Within PBE0@PBE, the cubic ZnS(110) surface (7.6 Å film) is found to have an ionization energy of 7.28 eV. In experiments on it, the ionisation energy is 7.5 eV ((110) face, photoemission).

the rhombohedral Bi(11-20) surface (#166) (6.9 Å film) was studied in DFT (PBE), where its ionization energy equals 4.45 eV.

the ordered Ga0.25Al0.75N(010) surface (#8) (4.7 Å film) was studied in DFT (PBE), where its ionization energy equals 5.40 eV.

Within HSE06@PBE, the tetragonal SrWO4(001) surface (11.8 Å film) is found to have an ionization energy of 8.39 eV.

A sheet of GeO was studied in DFT (PBEsol), where its ionization energy equals 5.75 eV.

the InGa2Sb3(010) surface (#44) (20.2 Å film) was studied in DFT (PBE), where its ionization energy equals 4.46 eV.

the GeS(11-20) surface (#160) (9.4 Å film) was studied in DFT (PBEsol), where its ionization energy equals 4.69 eV. Measurements on GeS (orthorhombic layered, Pnma) find an ionisation energy of 5.74 eV (XPS).

The (010) surface of Hg3ZnSe2Te2 (Cm) (10.9 Å film) was studied in r2SCAN+rVV10, where its ionization energy equals 5.29 eV.

A 2D form of SnPb3O4 (#107) (2 layers) was studied in rVV10 (remark: doubtful), where its ionization energy equals 3.77 eV.

Within DFT (PBEsol), the R-Nb2O5(100) surface (12.9 Å film) is found to have an ionization energy of 5.79 eV. Measurements on Nb2O5 (phase not stated) find an ionisation energy of 7.79 eV.

the ordered GaP0.5As0.5(11-20) surface (#156) (4.0 Å film) was studied in HSE06@PBE, where its ionization energy equals 6.08 eV.

Within PW91, the HfO2(100) surface (#29) (10.4 Å film) is found to have an ionization energy of 7.20 eV.